Li2O (space group Fm-3m) | GLLB-SC | computed band gap: 9.2 eV [measured: band gap = 8.0 eV (single crystal)]
cubic AlSb, at a pressure of 4 GPa | HSE06 | computed band gap: 1.6 eV [measured: AlSb (zincblende, F-43m) at ambient pressure: band gap = 1.6 eV (0 K)]
SrHgO2 (space group R-3m) | r²SCANh | computed band gap: 3.7 eV
wurtzite SiC, ε_biax = +1.5% in the (0001) plane | HSE06@PBE | computed band gap: 3.3 eV [measured: unstrained SiC (2H, P63mc): band gap = 3.2 eV]
Sc-Ru compound ScRu (space group Pm-3m), constrained to the ScAg lattice | r2SCAN | computed band gap: 0.0 eV
zinc-blende AlAs | GW (G0W0 from PBE) | computed band gap: 2.1 eV [measured: band gap = 2.16 eV (approximate)]
potassium magnesium chloride K2MgCl4 (space group I4/mmm) | PBE | computed band gap: 4.8 eV
PdGa (space group P213) | LDA | computed band gap: 0.0 eV
ruthenium selenide RuSe2 (space group Pa-3) | HSE03 | computed band gap: 0.9 eV [measured: band gap = 0.9 eV]
CaC2-I (space group I4/mmm), at a pressure of 15 GPa | PBEsol | computed band gap: 0.2 eV
face-centered cubic Ir, uniaxial [001] strain of +2.4% | AM05 | computed band gap: 0.0 eV [measured: unstrained Ir (Fm-3m): band gap = 0 eV (a metal, no gap)]
KTaO3 (space group Pm-3m), at 10 GPa | PBEsol | computed band gap: 2.2 eV [measured: KTaO3 (Pm-3m): band gap = 3.5 eV (n-type)]
BN (space group P-6m2), ε_biax = -1% in the (0001) plane | HSE06@PBE | computed band gap: 5.7 eV [measured: unstrained BN (P-6m2): optical gap = 6.04 eV (deep-UV cryogenic micro-photoluminescence of the exciton)]
ScNiBi (space group F-43m), on the lattice of YNiBi | WC | computed band gap: 0.2 eV
calcium fluoride CaF2 (space group Fm-3m), ε_biax = -1% in the (111) plane | HSE06@PBE | computed band gap: 9.5 eV [measured: unstrained CaF2 (Fm-3m): band gap = 11.8 eV]
cubic perovskite CsCdF3 (space group Pm-3m) | GW (G0W0 from PBE) | computed band gap: 6.2 eV
NaCl-type BaSe, at a pressure of 8 GPa | rev-vdW-DF2 | computed band gap: 1.6 eV [measured: BaSe (Fm-3m) at ambient pressure: band gap = 3.7 eV]
cubic Li3Sb, uniaxial [110] strain of +1.6% | HSE06@PBE | computed band gap: 1.1 eV [measured: unstrained Li3Sb (β, Fm-3m): band gap = 1.25 eV]
ordered AlP0.75Sb0.25 (space group R3m) | r2SCAN | computed band gap: 0.3 eV
fluorite-type SiO2 | PBE0 | computed band gap: 4.2 eV [measured: SiO2 (quartz, P3121): band gap = 9.0 eV (approximate)]
rutile MgF2 | HSE06@PBE | computed band gap: 9.3 eV [measured: band gap = 12.2 eV]
antifluorite Mg2Si | PBE | computed band gap: 0.2 eV [measured: band gap = 0.77 eV (extrapolated to 0 K)]
LiAsH6 (space group R-3) | r2SCAN | computed band gap: 0.9 eV
cubic diamond (C), at a pressure of 10 GPa | PBEsol | computed band gap: 4.1 eV [measured: C (diamond, Fd-3m) at ambient pressure: band gap = 5.5 eV (300 K)]